Computed values

With r2SCAN meta-GGA, we obtain for triclinic CaGe$_{2}$O$_{5}$ a ΔH$_{f}$ of -2.3 eV atom⁻¹.
Calculations on CaPt2Si2 (P4/nmm) with r2SCAN meta-GGA yield a ΔH$_{f}$ of -1.0 eV atom⁻¹.
With r2SCAN meta-GGA, we obtain for hexagonal nickel(II) telluride a ΔH$_{f}$ of -0.2 eV atom⁻¹. As measured, NiTe (P63/mmc) has a formation enthalpy of -37.6 kJ/mol, or -0.195 eV/atom (NiAs type, 298 K).
Calculations on CsPr$_{2}$Ag$_{3}$Te$_{5}$ (cesium praseodymium silver telluride) (Cmcm) with r2SCAN+rVV10 yield a ΔH$_{f}$ of -1.1 eV atom⁻¹.
With r2SCAN meta-GGA, we obtain for Nb$_{4}$AlC$_{3}$ MAX phase a ΔH$_{f}$ of -0.7 eV atom⁻¹.
With r2SCAN meta-GGA, we obtain for Y3NiAlTe7 (P63) a ΔH$_{f}$ of -1.1 eV atom⁻¹.
Calculations on intermetallic Mg$_{4}$PtCu (I422) with r2SCAN meta-GGA yield a ΔH$_{f}$ of -0.4 eV atom⁻¹.
With r2SCAN meta-GGA, we obtain for copper selenite (CuSeO$_{3}$) (P$\bar{1}$) a ΔH$_{f}$ of -0.8 eV atom⁻¹. Experiment gives CuSeO3 (orthorhombic, Pbca) a formation enthalpy of -431.5 kJ/mol (298 K).
With r2SCAN+rVV10, we obtain for In$_{2}$AlAsSe$_{3}$ (Cm) a ΔH$_{f}$ of -0.7 eV atom⁻¹.
Calculations on intermetallic Fe$_{2}$Co$_{3}$ (I4/mmm) with OFR2 yield a ΔH$_{f}$ of -0.1 eV atom⁻¹.
Calculations on AlB2-type MgB2 (P6/mmm) with r2SCAN meta-GGA yield a ΔH$_{f}$ of -0.2 eV atom⁻¹. In experiments on MgB2 (P6/mmm), the formation enthalpy is -51.5 kJ/mol (calorimetry).
Calculations on intermetallic Mg$_{3}$Rh$_{2}$Cu (Cmmm) with r2SCAN meta-GGA yield a ΔH$_{f}$ of -0.4 eV atom⁻¹.
Calculations on Mn$_{4}$N$_{3}$ (manganese nitride) (I4/mmm) with r2SCAN meta-GGA yield a ΔH$_{f}$ of -0.6 eV atom⁻¹.
Calculations on CaCu$_{3}$Rh$_{4}$O$_{12}$ (calcium copper rhodium oxide) (Im$\bar{3}$) with r2SCAN meta-GGA yield a ΔH$_{f}$ of -1.1 eV atom⁻¹.
With r2SCAN+U, we obtain for NaMo2(P2O7)2 (P1) a ΔH$_{f}$ of -2.4 eV atom⁻¹.
With r2SCAN meta-GGA, we obtain for Nb$_{2}$VSnH (niobium vanadium tin hydride) (Ama2) a ΔH$_{f}$ of -0.2 eV atom⁻¹.